Simulation summary

Ca2LaTaO6 [R-3], at 20 GPa by DD-RSH-CAM+SOC → calculated direct band gap 6.792 eV
Ge2Te5 [C2/m] by WC (remark: doubtful: the gap is so narrow that the bands may be crossed or inverted) → calculated direct band gap 0.048 eV
FrNbN2 [Fd-3m] by hybrid DFT (HSE06) → calculated direct band gap 2.585 eV
AlB4N5 [I-4], at 2 GPa by hybrid DFT (HSE06) → calculated direct band gap 6.162 eV
In4GaP4Sb [Imm2], at 3 GPa by N12-SX → calculated direct band gap 1.191 eV
Ba2Zn3CdO6 [C2] by hybrid DFT (HSE06) → calculated direct band gap 2.673 eV
GaAl2N3 [Immm], at 2 GPa by r²SCAN+D3(BJ) → calculated direct band gap 3.659 eV [experiment: GaAl2N3 (alloy, P63mc): band gap 4.87 eV (film, optical transmittance and reflectance)]
ScNaSe2 [R3m], on the lattice of ScAgSe2 by hybrid DFT (HSE06) → calculated direct band gap 3.230 eV
BaSrBiF [P4/nmm] by hybrid DFT (HSE06) → calculated direct band gap 1.326 eV
YAgTe2 [P-3m1] by TM → calculated direct band gap 1.003 eV
LiYAuIn [F-43m] by DFT (r2SCAN) → calculated direct band gap 1.128 eV
ordered Al2Se1.5S1.5 [Cm] by HSE06+D3(BJ) → calculated direct band gap 2.335 eV
InGa3Te2S2 [P3m1], +1.12% shear strain between [1-100] and [11-20] by HSE12s → calculated direct band gap 0.600 eV
Ga7Sb5As2 [R3m] by PBE0+SOC → calculated direct band gap 0.525 eV
molybdenum dinitride [P6_3/mmc], at 10 GPa by WC → calculated direct band gap 1.370 eV
FeSi-type RuSi [P213] by TPSSh → calculated direct band gap 0.766 eV [experiment: band gap 0.31 eV (activated resistivity)]